DFT results

formula, space group, case, method, remark, result, experimental value
rock-salt SnP, Fm-3m, +3% uniaxial strain along [001], PET-MAD-S 1.6 (machine-learned potential), without LO-TO splitting, highest zone-center phonon frequency 111 cm-1, -
NiAs-type nickel(II) telluride, "P6_3/mmc, no. 194", uniaxial strain ε = -3% along [0001], LDA, -, volume 17.3 Å³/atom, unstrained NiTe (P63/mmc): volume 18.15 Å³/atom (diffraction)